compound	space group	system	functional	V/N [Å^3/atom]	experiment
6H-SiC	P63mc	initial symmetry P63mc, configuration 1	GFN1-xTB (tight binding)	11.3	volume = 10.36 Å³/atom (6-layer polytype, diffraction)
Ge1 Si1	Pmma	ε_biax = -0.5% in the (001) plane	PET-OMat-S (machine-learned potential)	21.8	-
rutile MgF2	P42/mnm	-	LAK	10.7	volume = 10.88 Å³/atom (diffraction)
Cd1 O2 Zn1	P4/mmm	-	GGA-PBEsol	11.6	-
K1 La1 Te2	R-3m	-	GGA-PBEsol	37.7	volume = 38.36 Å³/atom (diffraction)
zincblende HgSe	F-43m	P = 2 GPa	MACE-MPA-0+D3(BJ) (machine-learned potential)	28.5	HgSe (F-43m) at ambient pressure: volume = 28.07 Å³/atom (diffraction)
Cl1 F3 K4	Pm-3m	-	PET-OMAD-S (machine-learned potential)	22.6	-
rocksalt CaSe	Fm-3m	ε_biax = -1.2% in the (001) plane	PBE+D3	25.4	-
GaBP2	P3m1	+2.4% biaxial strain in the (0001) plane	GGA-PBEsol	16.2	-
H2 Sr1	Fm-3m	-	PBE+D3(BJ)	16.5	H2 Sr1 (Pnma): volume = 14.93 Å³/atom (293 K, diffraction)
zincblende CdSe	-	ε_biax = +0.8% in the (001) plane	Stillinger-Weber (force field)	27.9	unstrained CdSe (P63mc): volume = 28.05 Å³/atom (diffraction)
2H-MoSSe	-	-	rev-vdW-DF2	19.1	-
Ca1 Ge1 N2	R-3m	-	AM05	17.6	-
Ga2 Y1	P6/mmm	-	GGA-PBEsol	20.2	volume = 21.05 Å³/atom (diffraction)
fluorite-type LuH2	Fm-3m	-	GGA-PBEsol	10.2	volume = 10.62 Å³/atom (diffraction)
wurtzite MgO	P63mc	-	RPBE	12.5	MgO (Fm-3m): volume = 9.34 Å³/atom (300 K, diffraction)
In1 Te1	Fm-3m	-	r²SCAN	30.2	volume = 29.22 Å³/atom (diffraction)
Al2 Co1 Ni1	P4/mmm	-	GGA-PBEsol	11.5	-
L12 Pt3Sn	Pm-3m	ε_biax = +2% in the (001) plane	PET-MAD-S 1.6 (machine-learned potential)	16.4	unstrained Pt3Sn (Pm-3m): volume = 16.00 Å³/atom (diffraction)
β-brass (CuZn)	Pm-3m	-	SevenNet-0 (machine-learned potential)	13.0	volume = 12.77 Å³/atom (diffraction)
O1 Ta1	Pm-3m	-	GGA-PBEsol	12.3	O1 Ta1 (Fm-3m): volume = 10.81 Å³/atom (diffraction)
tetragonal SrC2	-	-	GGA-PBE	19.3	volume = 19.09 Å³/atom (diffraction)
Ag1 Ni1 Rh2	I4/mmm	-	PET-OMat-S (machine-learned potential)	14.2	-
Ga1 Pd2 Sc1	Fm-3m	-	MS2	15.8	volume = 15.97 Å³/atom (diffraction)